We ran r²SCAN on triclinic CuF6V (P-1) and found that its volume is 12.1 Å3/atom.
We ran r²SCAN on Sc2SnN (P63/mmc) and found that its volume is 16.9 Å3/atom.
When K2NiF4-type Ba2O4Ru is calculated with r²SCAN, the volume is 15.3 Å3/atom.
In experiments on Na5NiO4 (Pbca), the volume is 13.64 Å³/atom (diffraction). When orthorhombic Na5NiO4 (Pbca) is calculated with r2SCAN+U, the volume is 13.4 Å3/atom.
In the lab, ZrO2 (P21/c) shows a volume of 11.88 Å³/atom (diffraction). We ran GGA-PBEsol on rutile-type zirconium oxide and found that its volume is 12.7 Å3/atom.
When tetragonal CuLiO2Sc2Se2 (P-4m2) is calculated with HSEsol, the volume is 14.4 Å3/atom.
When monoclinic Al2CaN4Ti (Pc) is calculated with HSE, the volume is 12.3 Å3/atom.
We ran r2SCANh on triclinic Al7C8Mg4Y (P1) and found that its volume is 12.0 Å3/atom.
We ran r2SCAN+rVV10 on AuIn3Te5 (P1) and found that its volume is 34.1 Å3/atom.
When Ag2ZnI4 (I-4) is calculated with r2SCAN+rVV10, the volume is 34.3 Å3/atom.
We ran r2SCAN+U+rVV10 on RbFeSiO4 (P21) and found that its volume is 15.6 Å3/atom.
When NaCaTi2W2Co4GeAs5 (Pm) is calculated with r²SCAN, the volume is 17.2 Å3/atom.
When tetragonal NO5Sc8 (P4/mmm) is calculated with GGA-PBEsol, the volume is 12.6 Å3/atom.
When rhombohedral AsInTeZn (R3m) is calculated with r2SCAN+rVV10, the volume is 28.2 Å3/atom.
When monoclinic AgAs3Si2 (Cc) is calculated with HSE06+D3, the volume is 21.3 Å3/atom.
When tetragonal Ba2O12Sr2TlV3 (I41/acd) is calculated with r²SCAN, the volume is 16.5 Å3/atom.
We ran r²SCAN on trigonal InNb6S8 (P-3) and found that its volume is 18.3 Å3/atom.
We ran HSE on monoclinic Cd2Ga2KRb4Se8Tl (P21) and found that its volume is 33.0 Å3/atom.
We ran r²SCAN on DyAlO3 (Pnma) and found that its volume is 10.1 Å3/atom.
We ran r2SCAN+rVV10 on tetragonal Ba2O6SbSn (P4/mmm) and found that its volume is 14.5 Å3/atom.
We ran r²SCAN on orthorhombic CN4Ta5 (Amm2) and found that its volume is 10.9 Å3/atom.
Measurements on Bi2GeTe4 (R-3m) find a volume of 29.61 Å³/atom (diffraction). When rhombohedral Bi2GeTe4 (R-3m) is calculated with HSE06+D3, the volume is 30.4 Å3/atom.
We ran r2SCAN+rVV10 on hexagonal CdCsSb (P63/mmc) and found that its volume is 39.7 Å3/atom.
When ScPt3B (P4mm) is calculated with r²SCAN, the volume is 15.0 Å3/atom.
We ran r²SCAN on cubic Cd11Na2 (Pm-3) and found that its volume is 22.7 Å3/atom.
When hexagonal BSc2Sn3Zr3 (P63/mcm) is calculated with r²SCAN, the volume is 20.5 Å3/atom.
We ran r2SCAN+U on rhombohedral MgNi3O7 (R-3) and found that its volume is 10.2 Å3/atom.
When orthorhombic HI2K (Pnnm) is calculated with r2SCANh, the volume is 41.1 Å3/atom.
We ran r2SCAN+U on tetragonal NpO6W (I4/m) and found that its volume is 15.1 Å3/atom.
When Zr11VO24 (P1) is calculated with r2SCAN+U, the volume is 11.7 Å3/atom.
We ran r2SCAN+rVV10 on tetragonal Bi5Li3NiSr (P4/nmm) and found that its volume is 25.9 Å3/atom.
When NaF (Fm-3m) is measured, the volume is 12.49 Å³/atom (341 K, diffraction). We ran r²SCAN on B1 sodium fluoride and found that its volume is 12.1 Å3/atom.